Relaxed structures from a DFT study of Pd on Ba's site in BaTiO3 (P4mm)

They can include metastable forms and reference structures, such as a clean host or a free molecule. Learned potentials proposed many of the starting structures, and made any amorphous part.

A periodic cell (Ba11O36PdTi12, charge +2), relaxed in HSE06 with forces of up to 0.14 eV/Å left:
60
Lattice="-3.972 -7.944 -4.1134 3.972 -7.944 4.1134 -7.944 3.972 4.1134" pbc="T T T"
Ti -5.853 -6.04 -2.214
Ti -2.153 -9.801 -2.108
O -1.956 -7.91 -1.954
O -7.999 -5.87 -1.98
O -3.956 -5.911 -1.979
O -1.994 -3.963 -2.004
O -5.973 -7.853 -1.93
O -3.919 -9.874 -1.802
Ba -0.065 -11.898 -0.058
Ba -8.028 -3.974 -0.051
Ba -4.008 -7.909 0.023
Ba -0.036 -7.925 -0.033
Ba -0.025 -4.067 -0.003
Ba -3.986 -3.994 0.009
O -1.987 -13.857 0.135
O -1.968 -9.91 0.133
O -5.962 -1.98 0.119
O -1.582 -1.793 0.104
O -5.988 -9.938 0.153
O -1.977 -5.963 0.169
O -5.951 -5.918 0.15
Ti -6.062 -5.91 1.929
Ti -10.031 -2.025 1.878
Ti -6.055 -2.02 1.905
Ti -2.097 -10.005 1.958
Ti -6.108 -9.83 1.98
Ti -2.05 -6.054 1.967
O -7.949 -5.936 2.028
O -3.82 -1.963 1.999
Ti -1.97 -2.003 2.013
O -1.941 -11.849 2.12
O -3.975 -9.992 2.11
O -7.921 -9.768 2.09
O -5.938 -7.938 2.111
O -1.996 -7.916 2.135
O 0.12 -6.055 2.12
O -3.923 -5.925 2.134
O -5.946 -3.942 2.103
O -1.886 -3.867 2.072
O 1.955 -3.95 2.051
O -7.9 -1.973 2.078
O -5.909 0.016 2.112
O 0.081 -9.86 2.155
Ba -3.99 -7.965 4.034
Ba -3.977 -3.962 4.045
Ba 0.109 -7.97 4.065
Ba 0.011 -3.979 4.068
Ba -3.984 0.019 4.071
O -5.964 -9.9 4.229
O -5.991 -5.942 4.226
O -1.944 -5.937 4.223
O -6.332 2.178 4.213
O -5.91 -2.026 4.272
Ti -6.08 -6.067 6.015
Ti -1.852 -6.066 6.002
Ti -5.956 -1.877 6.078
O -3.957 -6.081 6.218
O -5.526 -4.067 6.401
O -2.392 -4.058 6.394
Pd -3.969 -4.717 7.487

A periodic cell (Ba11O36PdTi12, charge +1, net moment 1 μB), relaxed in HSE06 with forces of up to 0.17 eV/Å left:
60
Lattice="-3.972 -7.944 -4.1134 3.972 -7.944 4.1134 -7.944 3.972 4.1134" pbc="T T T"
Ti -5.887 -6.032 -2.224
O -1.977 -11.921 -1.99
O -3.958 -9.948 -1.992
O -5.987 -7.928 -1.999
O -1.939 -7.945 -1.994
O -7.978 -5.938 -1.989
O -3.961 -5.932 -2
O -1.971 -3.964 -2.005
Ba -3.982 -7.945 -0.077
Ba -0.03 -11.921 -0.022
Ba -7.96 -3.99 -0.044
Ba -3.998 -3.996 -0.045
O -2.045 -13.851 0.144
O -9.883 -6.009 0.139
O -5.965 -5.973 0.15
O -1.98 -5.98 0.13
O -5.962 -1.981 0.132
O -2.034 -2.03 0.107
O -5.978 -9.93 0.222
O -1.998 -9.918 0.16
Ti -1.998 -9.965 1.942
Ti -2.037 -5.995 1.915
Ti -10.033 -5.887 1.885
Ti -6.04 -5.945 1.931
Ti -9.983 -2.072 1.885
Ti -6.005 -2.015 1.916
Ti -1.978 -1.958 1.855
Ti -5.9 -9.811 1.999
Ti 1.906 -5.83 1.977
O -1.975 -11.877 2.121
O -3.992 -9.946 2.13
O 0.035 -9.899 2.11
O -5.959 -7.946 2.139
O -1.979 -7.936 2.125
O -7.9 -5.957 2.122
O -3.936 -5.967 2.093
O 0.048 -5.993 2.12
O -5.948 -3.97 2.092
O -1.954 -3.973 2.093
O -7.905 -1.992 2.113
O -3.95 -1.977 2.088
O -5.96 0.002 2.116
O -6.073 -11.916 2.241
O 2.123 -7.942 2.238
O -7.933 -9.943 2.298
Ba -3.949 -3.957 3.852
Ba 0.017 -7.953 4.072
Ba -3.952 -7.925 4.079
Ba -7.943 -3.975 4.081
Ba -0.035 -3.96 4.082
Ba -7.973 -0.002 4.082
Ba -3.964 -0.023 4.067
O -5.896 -9.89 4.254
O -5.919 -5.939 4.289
O -2.002 -5.942 4.305
O -5.921 -1.999 4.298
Ti -6.02 -6.091 6.082
Ti -1.901 -6.076 6.094
O -3.97 -5.947 6.393
Pd -3.967 -3.977 6.843

A periodic cell (Ba11O36PdTi12), relaxed in HSE06 with forces of up to 0.24 eV/Å left:
60
Lattice="-3.972 -7.944 -4.1134 3.972 -7.944 4.1134 -7.944 3.972 4.1134" pbc="T T T"
Ti -5.9 -6.035 -2.209
O -1.985 -11.932 -1.97
O -3.965 -9.949 -1.971
O -5.977 -7.94 -1.969
O -1.943 -7.946 -1.972
O -7.956 -5.963 -1.97
O -3.966 -5.929 -1.975
O -1.982 -3.952 -1.987
Ba -0.026 -11.931 -0.012
Ba -3.98 -7.948 -0.046
Ba -7.958 -3.986 -0.015
Ba -3.994 -3.987 -0.03
O -1.978 -5.975 0.13
O -5.965 -1.967 0.137
O -2.029 -2.03 0.116
O -2.045 -13.847 0.16
O -5.968 -9.937 0.232
O -1.999 -9.92 0.167
O -9.879 -6.015 0.158
O -5.967 -5.983 0.158
Ti -6.036 -5.975 1.942
Ti -2.022 -5.99 1.914
Ti -10.025 -5.896 1.904
Ti -9.982 -2.049 1.903
Ti -6.001 -1.994 1.924
Ti -1.964 -1.951 1.857
Ti -2.008 -9.965 1.955
Ti -5.92 -9.884 2.014
Ti 1.91 -5.887 1.991
O -1.985 -11.883 2.139
O -3.972 -9.917 2.144
O 0.017 -9.921 2.122
O -1.968 -7.924 2.133
O -7.91 -5.966 2.137
O -3.94 -5.973 2.099
O 0.022 -5.967 2.127
O -5.961 -3.963 2.097
O -1.956 -3.967 2.099
O -7.913 -1.98 2.127
O -3.959 -1.963 2.097
O -5.961 0.009 2.135
O -5.955 -7.944 2.152
O -5.937 -11.908 2.269
O -7.933 -9.917 2.265
O 1.99 -7.944 2.25
Ba -3.962 -3.96 3.814
Ba -3.962 -7.908 4.101
Ba 0.023 -7.945 4.088
Ba -7.935 -3.976 4.09
Ba -0.031 -3.967 4.094
Ba -7.964 0.012 4.088
Ba -3.978 -0.036 4.092
O -5.897 -9.875 4.27
O -5.934 -5.934 4.291
O -1.991 -5.933 4.317
O -5.936 -2.002 4.304
Ti -6.015 -6.021 6.095
Ti -1.909 -6.018 6.111
O -3.964 -5.962 6.361
Pd -3.968 -3.969 6.697

A periodic cell (Ba11O36PdTi12, charge -1, net moment 1 μB), relaxed in HSE06:
60
Lattice="-3.972 -7.944 -4.1134 3.972 -7.944 4.1134 -7.944 3.972 4.1134" pbc="T T T"
Ti -5.986 -6.057 -2.219
O -1.976 -11.946 -2.034
O -3.937 -9.977 -1.997
O -5.961 -7.96 -1.996
O -1.953 -7.966 -2.004
O -7.882 -5.976 -2.014
O -3.938 -5.955 -1.992
O -1.975 -3.984 -2.034
Ba -3.999 -7.982 -0.054
Ba -7.981 -4.008 -0.075
Ba -3.999 -4.007 -0.037
O -1.992 -13.905 0.11
O -5.936 -9.938 0.144
O -1.978 -9.95 0.127
O -9.919 -5.994 0.099
O -5.947 -5.987 0.129
O -1.981 -5.983 0.128
O -5.944 -2.012 0.116
O -1.997 -2.047 0.11
Ti -6.043 -9.984 1.946
Ti -2.047 -9.997 1.929
Ti -6.035 -5.996 1.93
Ti -2.046 -6.007 1.929
Ti -10.036 -5.935 1.874
Ti -10.041 -2.076 1.876
Ti -6.024 -2.005 1.923
Ti -2.016 -2.017 1.895
O -7.901 -9.912 2.049
O -5.917 -11.942 2.051
O -1.952 -11.911 2.1
O -3.922 -9.949 2.108
O 0.054 -9.936 2.094
O -5.93 -7.951 2.115
O 2.057 -7.965 2.131
O -1.957 -7.943 2.106
O -7.912 -5.981 2.084
O -3.924 -5.974 2.109
O 0.052 -5.992 2.091
O -5.94 -3.996 2.105
O -1.951 -3.985 2.112
O -7.903 -2.013 2.08
O -3.917 -2.019 2.1
O -5.926 -0.04 2.106
Ba -7.981 -7.991 4.04
Ba -7.977 -0.011 4.035
Ba -3.988 -0.031 4.043
Ba -3.981 -7.97 4.053
Ba 0.002 -7.972 4.058
Ba -7.969 -3.999 4.056
Ba -3.994 -3.993 4.059
Ba -0.022 -4.001 4.064
O -5.951 -9.948 4.214
O -5.964 -5.976 4.236
O -1.96 -5.991 4.242
O -5.964 -2.018 4.234
Ti -6.017 -6.03 6.043
Ti -6.016 -1.972 6.041
Ti -2.057 -5.955 6.053
O -3.919 -6.018 6.167
Pd -4.31 -4.01 7.731

A periodic cell (Ba11O36PdTi12, charge -2), relaxed in HSE06 with forces of up to 0.15 eV/Å left:
60
Lattice="-3.972 -7.944 -4.1134 3.972 -7.944 4.1134 -7.944 3.972 4.1134" pbc="T T T"
Pd -3.946 -7.947 -3.655
Ti -5.929 -6.011 -2.217
O -1.986 -11.907 -2.003
O -7.929 -5.959 -2.003
O -1.984 -3.976 -2.005
O -3.972 -9.988 -1.939
O -6.007 -7.945 -1.936
O -1.925 -7.946 -1.938
O -3.969 -5.902 -1.938
Ba -7.96 -3.981 -0.053
Ba -3.98 -7.952 -0.002
Ba -3.971 -3.967 -0.02
O -2.015 -13.869 0.114
O -9.894 -5.993 0.104
O -5.951 -1.99 0.144
O -2.013 -2.018 0.117
O -5.946 -9.92 0.174
O -1.984 -9.921 0.158
O -5.949 -5.958 0.16
O -1.985 -5.962 0.161
Ti -9.998 -5.915 1.89
Ti -9.995 -2.032 1.891
Ti -5.97 -1.98 1.949
Ti -1.95 -1.941 1.896
Ti -6.012 -9.976 1.983
Ti -1.993 -9.947 1.955
Ti -5.988 -5.969 1.957
Ti -1.988 -5.947 1.957
O -5.918 -11.916 2.069
O -1.977 -11.91 2.117
O -7.937 -9.891 2.06
O -3.952 -9.929 2.135
O 0.005 -9.928 2.13
O -5.952 -7.927 2.14
O -1.976 -7.938 2.137
O 1.955 -7.938 2.06
O -7.93 -5.952 2.107
O -3.96 -5.956 2.134
O 0.003 -5.958 2.127
O -5.95 -3.968 2.134
O -1.978 -3.972 2.12
O -7.928 -1.991 2.105
O -3.965 -1.985 2.113
O -5.954 -0.009 2.127
Ba -7.959 -7.947 4.068
Ba -3.97 -7.94 4.085
Ba 0.015 -7.938 4.078
Ba -7.946 -3.969 4.087
Ba -3.966 -3.961 4.077
Ba 0.001 -3.975 4.091
Ba -7.957 0.004 4.059
Ba -3.98 -0.006 4.086
O -5.925 -9.894 4.223
O -5.964 -5.953 4.264
O -1.978 -5.956 4.266
O -5.961 -1.984 4.262
Ti -5.928 -5.933 6.083
Ti -2.02 -5.921 6.086
Ti -5.934 -2.014 6.084
O -3.964 -5.996 6.167

A periodic cell (Ba11O36PdTi12, charge +2), relaxed in DD-RSH-CAM with forces of up to 0.23 eV/Å left:
60
Lattice="-3.972 -7.944 -4.1134 3.972 -7.944 4.1134 -7.944 3.972 4.1134" pbc="T T T"
Ti -5.843 -6.034 -2.217
Ti -2.163 -9.783 -2.113
O -1.962 -7.903 -1.964
O -8.008 -5.875 -1.987
O -3.954 -5.908 -1.992
O -1.993 -3.978 -2.016
O -5.967 -7.838 -1.944
O -3.92 -9.869 -1.796
Ba -0.069 -11.88 -0.055
Ba -8.03 -3.979 -0.066
Ba -4.017 -7.908 0.02
Ba -0.047 -7.915 -0.033
Ba -0.03 -4.076 -0.009
Ba -3.987 -3.991 -0.002
O -1.984 -13.854 0.138
O -5.964 -1.984 0.121
O -1.582 -1.809 0.118
O -5.988 -9.938 0.19
O -1.97 -9.904 0.153
O -1.978 -5.96 0.186
O -5.947 -5.911 0.167
Ti -6.07 -5.898 1.936
Ti -10.037 -2.022 1.867
Ti -6.059 -2.017 1.896
Ti -2.104 -10.003 1.966
Ti -6.114 -9.804 1.997
Ti -2.05 -6.058 1.974
O -7.935 -5.924 2.033
O -3.806 -1.964 1.989
Ti -1.966 -1.999 2.005
O -1.949 -11.846 2.115
O -3.969 -9.985 2.121
O 0.093 -9.858 2.148
O -7.926 -9.765 2.099
O -5.945 -7.934 2.116
O -1.992 -7.912 2.137
O 0.135 -6.051 2.124
O -3.907 -5.92 2.133
O -5.942 -3.938 2.101
O -1.882 -3.853 2.072
O 1.951 -3.943 2.056
O -7.894 -1.977 2.067
O -5.91 0.006 2.1
Ba -3.994 -7.962 4.028
Ba -3.976 -3.946 4.044
Ba 0.112 -7.973 4.058
Ba 0.003 -3.975 4.07
Ba -3.973 0.011 4.052
O -5.965 -9.904 4.228
O -5.989 -5.942 4.226
O -1.949 -5.942 4.215
O -6.334 2.168 4.234
O -5.913 -2.021 4.287
Ti -6.075 -6.079 6.007
Ti -1.856 -6.076 5.986
Ti -5.951 -1.846 6.085
O -3.956 -6.12 6.226
O -5.505 -4.111 6.393
O -2.418 -4.094 6.389
Pd -3.972 -4.755 7.486

A periodic cell (Ba11O36PdTi12, charge +1, net moment 1 μB), relaxed in DD-RSH-CAM:
60
Lattice="-3.972 -7.944 -4.1134 3.972 -7.944 4.1134 -7.944 3.972 4.1134" pbc="T T T"
Ti -5.886 -6.037 -2.23
O -1.981 -11.921 -1.989
O -3.959 -9.948 -1.995
O -5.986 -7.929 -2
O -1.943 -7.945 -1.995
O -7.982 -5.943 -1.986
O -3.963 -5.935 -2.001
O -1.976 -3.963 -2.008
Ba -3.981 -7.946 -0.073
Ba -0.036 -11.924 -0.024
Ba -7.958 -3.993 -0.04
Ba -3.999 -3.998 -0.04
O -2.048 -13.849 0.147
O -9.883 -6.01 0.141
O -1.98 -5.984 0.134
O -5.961 -1.98 0.137
O -2.036 -2.031 0.101
O -5.976 -9.923 0.242
O -2.001 -9.918 0.172
O -5.962 -5.976 0.158
Ti -1.981 -1.96 1.841
Ti -2 -9.967 1.945
Ti -2.039 -5.998 1.91
Ti -10.04 -5.887 1.879
Ti -6.042 -5.943 1.931
Ti -9.987 -2.073 1.882
Ti -6.007 -2.014 1.912
Ti -5.9 -9.807 2.007
Ti 1.905 -5.828 1.977
O -1.976 -11.873 2.121
O -3.993 -9.942 2.139
O 0.037 -9.905 2.109
O -5.958 -7.943 2.144
O -1.977 -7.933 2.127
O -7.894 -5.954 2.122
O -3.929 -5.966 2.094
O 0.051 -5.987 2.119
O -5.947 -3.969 2.091
O -1.951 -3.971 2.088
O -7.899 -1.996 2.111
O -3.944 -1.974 2.083
O -5.958 0.001 2.114
O -6.082 -11.917 2.235
O 2.133 -7.941 2.225
O -7.932 -9.951 2.301
Ba -3.945 -3.954 3.837
Ba 0.023 -7.953 4.068
Ba -3.951 -7.92 4.083
Ba -7.941 -3.977 4.081
Ba -0.039 -3.958 4.082
Ba -7.975 -0.002 4.076
Ba -3.962 -0.026 4.067
O -5.894 -9.89 4.257
O -5.92 -5.946 4.298
O -2 -5.948 4.319
O -5.92 -1.992 4.308
Ti -6.021 -6.092 6.082
Ti -1.901 -6.077 6.097
O -3.97 -5.938 6.393
Pd -3.969 -3.976 6.812

A periodic cell (Ba11O36PdTi12), relaxed in DD-RSH-CAM with forces of up to 0.17 eV/Å left:
60
Lattice="-3.972 -7.944 -4.1134 3.972 -7.944 4.1134 -7.944 3.972 4.1134" pbc="T T T"
Ti -5.902 -6.034 -2.21
O -1.988 -11.933 -1.972
O -3.962 -9.953 -1.98
O -5.982 -7.938 -1.979
O -1.943 -7.947 -1.975
O -7.958 -5.966 -1.972
O -3.968 -5.929 -1.978
O -1.984 -3.953 -1.988
Ba -3.985 -7.952 -0.053
Ba -0.031 -11.932 -0.016
Ba -7.964 -3.992 -0.024
Ba -3.996 -3.991 -0.045
O -1.979 -5.976 0.14
O -5.965 -1.97 0.146
O -2.031 -2.03 0.121
O -2.049 -13.849 0.168
O -2.001 -9.919 0.18
O -9.879 -6.019 0.165
O -5.964 -5.983 0.171
O -5.967 -9.936 0.255
Ti -6.035 -5.977 1.943
Ti -2.018 -5.992 1.913
Ti -10.025 -5.897 1.901
Ti -9.988 -2.052 1.905
Ti -6.004 -1.992 1.922
Ti -1.961 -1.946 1.854
Ti -2.008 -9.964 1.958
Ti -5.915 -9.879 2.026
Ti 1.909 -5.885 1.994
O -1.985 -11.878 2.137
O -3.969 -9.916 2.149
O 0.016 -9.92 2.122
O -1.972 -7.919 2.132
O -7.901 -5.961 2.137
O -3.932 -5.966 2.102
O 0.024 -5.963 2.124
O -5.955 -3.962 2.096
O -1.958 -3.964 2.093
O -7.909 -1.987 2.123
O -3.954 -1.969 2.092
O -5.959 0.007 2.132
O -5.953 -7.941 2.157
O 1.993 -7.944 2.242
O -5.944 -11.908 2.261
O -7.93 -9.923 2.259
Ba -3.955 -3.956 3.813
Ba -3.964 -7.91 4.102
Ba 0.017 -7.944 4.079
Ba -7.942 -3.977 4.086
Ba -0.029 -3.961 4.091
Ba -7.963 0.011 4.075
Ba -3.974 -0.033 4.09
O -5.898 -9.876 4.28
O -5.934 -5.932 4.306
O -1.99 -5.932 4.335
O -5.934 -2.002 4.319
Ti -6.019 -6.025 6.1
Ti -1.91 -6.02 6.117
O -3.965 -5.959 6.352
Pd -3.966 -3.972 6.67

A periodic cell (Ba11O36PdTi12, charge -1, net moment 1 μB), relaxed in DD-RSH-CAM with forces of up to 0.12 eV/Å left:
60
Lattice="-3.972 -7.944 -4.1134 3.972 -7.944 4.1134 -7.944 3.972 4.1134" pbc="T T T"
Ti -5.987 -6.058 -2.223
O -3.934 -9.979 -2.003
O -5.968 -7.958 -1.999
O -1.957 -7.968 -2.011
O -7.876 -5.975 -2.018
O -3.933 -5.957 -1.994
O -1.975 -3.98 -2.037
Ba -4.008 -7.984 -0.053
Ba -7.974 -4.008 -0.076
Ba -4 -4.011 -0.046
O -1.997 -13.901 0.114
O -1.986 -9.944 0.14
O -9.914 -5.997 0.1
O -5.944 -5.988 0.141
O -1.981 -5.986 0.136
O -2.009 -2.057 0.112
O -5.939 -2.01 0.124
O -5.936 -9.94 0.156
Ti -6.048 -9.984 1.949
Ti -2.051 -9.994 1.934
Ti -6.034 -5.997 1.932
Ti -2.045 -6.007 1.928
Ti -10.039 -5.943 1.869
Ti -10.042 -2.074 1.869
Ti -6.024 -2.007 1.922
Ti -2.018 -2.018 1.886
O -5.916 -11.942 2.049
O -7.895 -9.905 2.04
O -1.951 -11.903 2.096
O -3.914 -9.95 2.113
O 0.058 -9.932 2.095
O 2.052 -7.965 2.127
O -5.934 -7.947 2.12
O -1.961 -7.938 2.107
O -7.902 -5.976 2.086
O -3.914 -5.974 2.103
O 0.061 -5.993 2.095
O -5.937 -3.995 2.1
O -1.946 -3.983 2.101
O 1.991 -4.007 2.082
O -7.893 -2.018 2.075
O -3.909 -2.014 2.096
O -5.933 -0.045 2.107
Ba -7.985 -7.985 4.043
Ba -3.993 -3.99 4.048
Ba -7.978 -0.019 4.031
Ba -3.993 -0.029 4.046
Ba -3.989 -7.97 4.054
Ba -0.006 -7.968 4.058
Ba -7.973 -4 4.054
Ba -0.028 -4 4.062
O -5.95 -9.948 4.214
O -5.96 -5.969 4.242
O -5.963 -2.025 4.243
O -1.969 -5.987 4.251
Ti -6.022 -6.025 6.041
Ti -6.014 -1.981 6.042
Ti -2.065 -5.957 6.053
O -3.918 -6.023 6.165
Pd -4.293 -4.006 7.739

A periodic cell (Ba11O36PdTi12, charge -2), relaxed in DD-RSH-CAM with forces of up to 0.17 eV/Å left:
60
Lattice="-3.972 -7.944 -4.1134 3.972 -7.944 4.1134 -7.944 3.972 4.1134" pbc="T T T"
Pd -3.938 -7.952 -3.73
Ti -5.935 -6.013 -2.224
O -1.986 -11.902 -1.999
O -7.922 -5.959 -1.998
O -1.983 -3.979 -2.003
O -3.972 -9.984 -1.947
O -6.006 -7.945 -1.946
O -1.929 -7.946 -1.948
O -3.968 -5.905 -1.948
Ba -7.966 -3.983 -0.053
Ba -3.982 -7.951 -0.013
Ba -3.972 -3.973 -0.03
O -2.029 -13.857 0.127
O -9.882 -6.004 0.114
O -2.025 -2.032 0.127
O -5.943 -9.916 0.199
O -1.986 -9.919 0.174
O -5.949 -5.96 0.176
O -1.985 -5.962 0.176
O -5.948 -1.992 0.153
Ti -10.005 -5.916 1.88
Ti -10.003 -2.034 1.881
Ti -5.974 -1.98 1.947
Ti -1.953 -1.941 1.887
Ti -6.021 -9.98 1.987
Ti -1.995 -9.947 1.96
Ti -5.992 -5.971 1.961
Ti -1.989 -5.947 1.958
O -5.914 -11.917 2.066
O -1.976 -11.908 2.123
O -7.936 -9.888 2.059
O -3.944 -9.928 2.139
O 0.007 -9.929 2.128
O -5.948 -7.921 2.144
O -1.975 -7.935 2.141
O 1.951 -7.937 2.056
O -3.953 -5.954 2.139
O 0.005 -5.955 2.125
O -7.923 -5.949 2.115
O -5.945 -3.966 2.136
O -1.977 -3.972 2.125
O -7.921 -1.991 2.109
O -3.958 -1.986 2.118
O -5.949 -0.014 2.124
Ba -7.963 -7.95 4.063
Ba -3.973 -7.938 4.086
Ba 0.018 -7.939 4.069
Ba -7.948 -3.97 4.081
Ba -3.97 -3.96 4.076
Ba 0 -3.97 4.086
Ba -7.955 0.008 4.052
Ba -3.982 -0.007 4.087
O -5.914 -9.885 4.231
O -5.966 -5.955 4.276
O -1.971 -5.957 4.282
O -5.964 -1.98 4.275
Ti -5.929 -5.93 6.076
Ti -2.027 -5.918 6.083
Ti -5.935 -2.017 6.078
O -3.962 -6.001 6.163

A periodic cell (Ba11O36PdTi12, charge -1, atomic moments summing to 1 μB), relaxed in r2SCAN with forces of up to 0.16 eV/Å left:
60
Lattice="-3.972 -7.944 -4.1134 3.972 -7.944 4.1134 -7.944 3.972 4.1134" pbc="T T T"
Ti -5.872 -6.034 -2.219
O -2.004 -11.926 -2.023
O -3.994 -9.97 -1.991
O -1.964 -7.957 -1.988
O -3.994 -5.957 -2.003
O -2.001 -3.998 -2.023
Ba -3.955 -7.966 -0.059
Ba -7.941 -4.012 -0.047
Ba -3.959 -3.997 -0.036
O -2.005 -13.911 0.075
O -5.959 -9.944 0.125
O -1.994 -9.946 0.106
O -9.94 -5.981 0.079
O -5.958 -5.988 0.113
O -1.991 -5.982 0.105
O -5.963 -2.008 0.102
O -1.987 -2.011 0.071
Ti -1.941 -9.977 1.946
Ti -9.932 -5.959 1.915
Ti -1.94 -5.976 1.948
Ti -9.925 -2.043 1.913
Ti -5.926 -2.021 1.948
Ti -1.913 -1.976 1.891
Ti -5.927 -9.928 1.967
O 1.954 -7.968 2.049
Ti -5.926 -5.975 1.957
O -2.003 -11.933 2.09
O -4.003 -9.96 2.098
O -0.027 -9.952 2.099
O -5.97 -7.97 2.107
O -2.003 -7.956 2.101
O -7.975 -5.983 2.082
O -4.004 -5.981 2.101
O -0.028 -5.983 2.094
O -5.971 -3.991 2.101
O -1.995 -3.986 2.088
O -7.96 -2.007 2.084
O -3.992 -2.003 2.078
O -5.967 -0.021 2.094
O -2.02 -0.017 2.109
O -4.007 1.965 2.086
Ba -7.939 -7.978 4.076
Ba -3.959 -7.963 4.077
Ba 0.041 -7.974 4.059
Ba -7.927 -3.999 4.074
Ba -3.948 -3.982 4.07
Ba 0.009 -3.993 4.07
Ba -7.939 -0.014 4.071
Ba -3.964 -0.03 4.079
O -5.944 -9.943 4.198
O -5.968 -5.982 4.209
O -1.983 -5.974 4.213
O -5.961 -2.003 4.217
Ti -5.897 -5.965 6.074
Ti -1.944 -6.013 6.065
Ti -5.897 -2.038 6.083
O -3.995 -6.01 6.16
O -2.042 -3.996 6.239
O -3.998 -1.993 6.194
Pd -3.6 -4.027 7.75
